DFT results

* Hf2TiSnS8, nanosheet: DFT-LDA calculated band gap 0.43 eV
* α-Sn in Fd-3m: r²SCAN+D3(BJ) volume 34.9 Å³/atom; vs measured: volume = 34.19 Å³/atom (diffraction)
* β-LiAsSe2: DFT (r2SCAN) calculated band gap 0.89 eV; vs measured: band gap = 1.11 eV (powder)
* ordered Hf0.5Ti0.5N in P-6m2: PET-MAD-S 1.6 (machine-learned potential) lowest optical phonon at the zone centre (negative if imaginary) 197.9 cm⁻¹
* rhombohedral BaTiO3, -1.5% uniaxial deformation along [0001], cell otherwise fixed: GW (G0W0 from PBE) calculated band gap 4.12 eV; vs measured: unstrained BaTiO3 (P4mm): band gap = 3.1 eV (powder, diffuse reflectance)
* Ge3N4 in I-43d: DFT (PBEsol) (remark: doubtful: it includes the strain energy of another functional's geometry) energy of formation -0.14 eV/atom; vs measured: Ge3N4 (phase not stated): formation enthalpy = -15.1 kcal/mol (298 K)
* Fe2Co2PtNi3 in P4mm, -3% uniaxial deformation along [001], cell otherwise fixed: DFT (PBE) mean distance to the nearest neighbour 2.473 Å, shortest distance from Fe to its first shell of neighbours 2.441 Å, longest distance from Fe to its first shell of neighbours 2.601 Å
* MoMn3O8 in P2/m: SevenNet-l3i5 (machine-learned potential) (remark: without LO-TO splitting) top optical phonon 656 cm-1
* Sc4Se3Te3 in C2, +3.6% shear strain between [010] and [001]: MS2 energy relative to the unstrained cell 2.706 meV/atom, shear stress 0.834 GPa
* HfPtS4 in P2/m, -1% (100) biaxial strain: PBE+D3(BJ) volume 19.6 Å³/atom
* Al4P2AsSb in R3m, with the lattice vectors of Ga4P2AsSb: DFT (PBE) mean distance to the nearest neighbour 2.442 Å, mean distance from the Al site to its 4 nearest neighbours 2.493 Å
* KLaZr2Se6 in P4/mmm, at 3 GPa: DFT (r2SCAN) volume 27.2 Å³/atom
* TaMo2 in P-3m1: MACE-MPA-0 (machine-learned potential) lowest optical phonon at the zone centre (negative if imaginary) 151.3 cm⁻¹
* HfCoNiSi2 in Cccm: DFT (r2SCAN) density of states within about 0.4 eV of the Fermi level 0.536 states/eV per atom
* ordered Zn0.5Hg0.5Br2, nanosheet: DFT (PBE) hole mass (harmonic mean over directions) 0.851 m_e
* ordered CsCl0.5Br0.5 in C2/m: DFT (PBEsol) volume 43.6 Å³/atom
* W2CrO9 in P-3m1: DFT (PBEsol) volume 13.0 Å³/atom
* SnGeO4 in Pmn21, +4.5% uniaxial strain along [100]: DFT (PBEsol) hole mass (harmonic mean over directions) 1.426 m_e, uniaxial stress, positive in tension 12.33 GPa
* FeCoMn2 in Fm-3m: PET-OMat-S (machine-learned potential) energy of formation 0.03 eV/atom
* K2TaNbO6 in Fm-3m: DFT (PBEsol) (remark: without LO-TO splitting) top optical phonon 899 cm-1
* calcite-type CoCO3: PBE+U largest spin moment on one atom 2.740 μB
* WVGeSi3 in Cm: PET-MAD-S 1.6 (machine-learned potential) lowest optical phonon at the zone centre (negative if imaginary) 173.1 cm⁻¹
* CrMoN2 in R-3m: SevenNet-l3i5 (machine-learned potential) (remark: not the ground state; doubtful: it relaxed to a cell whose proportions differ from the given one's by over 8%) bulk modulus 342 GPa
* Ti2SSe3, sheet: DFT (PBE) density of states within about 0.2 eV of the Fermi level 0.226 states/eV per atom